Simulation summary

## TiBr2 (titanium dibromide) (No. 225)
revPBE results
largest on-site spin moment: 1.425 μB

## PtS2 (platinum disulfide), freestanding sheet
DFT-HSE06 results
ionization potential: 7.1 eV

## Zr2TiGeO8 (No. 8), +2% (100) biaxial strain
DFT (LDA) results
remark: doubtful
m_h* (harmonic average over directions): 6.022 mₑ

## ordered MoS0.25Se0.25Te1.5, freestanding sheet
DFT-PBE results
average DOS within approximately ±0.2 eV of the Fermi level: 0.317 states/eV per atom

## tantalum tungsten carbide TaWC2 (No. 25)
revPBE results
computed E_g: 0.0 eV

## MoZn3 (Pm-3m)
DFT-r2SCAN results
ν (Hill average): 0.259
v_L (polycrystal): 5.594 km s⁻¹
transverse acoustic velocity v_T in polycrystalline form: 3.188 km s⁻¹
Debye temperature (elastic): 437.8 K

## barium gallium hydride BaGa2H2 (No. 164), [0001] axis strained uniaxially by +1.5%
PET-MAD-S 1.6 (machine-learned potential) results
strain energy: 0.753 meV/atom
uniaxial stress σ (positive in tension): 0.908 GPa

## PtTe2 (platinum ditelluride), freestanding sheet
DFT-r2SCAN results
computed E_g: 0.8 eV

## Ga-Sn compound GaSn11 (No. 8), -2.4% (001) biaxial strain, out-of-plane dimension fixed
DFT-PBEsol results
average DOS within approximately ±0.4 eV of the Fermi level: 0.450 states/eV per atom
direction-averaged in-plane stress σ_ip (positive for tension): -3.284 GPa

## W-Re compound W3Re (No. 71)
PET-OMat-S (machine-learned potential) results
remark: without LO-TO splitting
maximum zone-center phonon frequency (no LO-TO splitting): 201 1/cm

## ordered CdS0.5Se0.25Te0.25 (No. 8), [010] axis strained uniaxially by -1.5%
DFT-PBEsol results
strain energy: 1.003 meV/atom
uniaxial stress σ (positive in tension): -0.691 GPa

## ordered Mg0.5Zn1.5PbSe3 (No. 157)
DFT-r2SCAN results
remark: doubtful
conduction-band effective mass: 0.29 mₑ

## ordered ZrW0.5Mo1.5N3 (No. 156)
PET-OMat-S (machine-learned potential) results
remark: without LO-TO splitting
maximum zone-center phonon frequency (no LO-TO splitting): 834 1/cm

## AlInN2 (P-4m2)
revPBE results
volume: 13 Å³ per atom

## alpha-quartz SiO2 (P3221), -0.8% biaxial strain in the (0001) plane
SCAN results
computed E_g (direct): 7.045 eV
lab value: unstrained SiO2 (P42/mnm): optical gap = 8.75 eV (single crystal, 290 K, optical absorption threshold)

## ordered AlP0.5As0.5 (No. 160)
DFT-r2SCAN results
m_h* (harmonic average over directions): 0.307 mₑ

## body-centered tetragonal zinc oxide, +1% (001) biaxial strain
DFT-PBE results
strain energy: 1.001 meV/atom
direction-averaged in-plane stress σ_ip (positive for tension): 1.387 GPa

## WMoO6 (P21), -2.25% uniaxial strain along [010], other dimensions held
DFT-PBE results
conduction-band effective mass: 0.61 mₑ

## FeCrAsO5 (No. 15)
DFT-r2SCAN results
net magnetic moment μ: 0.0 Bohr magnetons per atom

## yttrium scandium indium nitride YScIn2N4 (No. 25), [100] axis strained uniaxially by +1.6%
optB86b-vdW results
volume: 13 Å³ per atom

## ordered ReSe1.25Te0.75 (No. 156)
PBE+D3(BJ) results
remark: doubtful
net magnetic moment μ: 0.0 Bohr magnetons per atom

## ruthenium cobalt nickel silicide RuCoNiSi6 (No. 156), [0001] axis strained uniaxially by -2.25%
vdW-DF-C09 results
average DOS within approximately ±0.2 eV of the Fermi level: 0.366 states/eV per atom

## AgGaSeTe (No. 9), +1.2% (001) biaxial strain
DFT-PBEsol results
remark: doubtful: the gap is so narrow that the bands may be inverted
conduction-band effective mass: 0.04 mₑ

## AlTiGeN (No. 187), under 6 GPa
DFT (LDA) results
volume: 14 Å³ per atom

## YScO3 (yttrium scandate) (No. 156), constrained to the InScO3 lattice
DFT-PBEsol results
computed E_g: 3.8 eV
lab value: YScO3 (phase not stated): band gap = 5.8 eV (film, co-sputtered on Ge)

## Os-Al compound OsAl2 (No. 139), +1.6% (001) biaxial strain, out-of-plane dimension fixed
DFT-r2SCAN results
remark: without LO-TO splitting
maximum zone-center phonon frequency (no LO-TO splitting): 460 1/cm

## ErZnPb (F-43m)
DFT-PBEsol results
remark: not the ground state
formation energy: -0.4 eV atom⁻¹

## TaNi2 (I4/mmm), at 10 GPa
PET-MAD-S 1.6 (machine-learned potential) results
remark: without LO-TO splitting
maximum zone-center phonon frequency (no LO-TO splitting): 284 1/cm

## bismuth samarium copper oxide BiSmCuO4 (No. 107)
DFT-PBE results
net magnetic moment μ: 0.7 Bohr magnetons per atom

## Fe-Pt-Ni compound Fe6PtNi (No. 123), [110] axis strained uniaxially by -1.5%
DFT-PBEsol results
net magnetic moment μ: 2.1 Bohr magnetons per atom

## cesium iron cobalt fluoride Cs4Fe3CoF12 (No. 166)
DFT-r2SCAN results
net magnetic moment μ: 0.5 Bohr magnetons per atom

## InGaAlP3 (P3m1), -1% biaxial strain in the (0001) plane
PET-OMat-S (machine-learned potential) results
volume: 22 Å³ per atom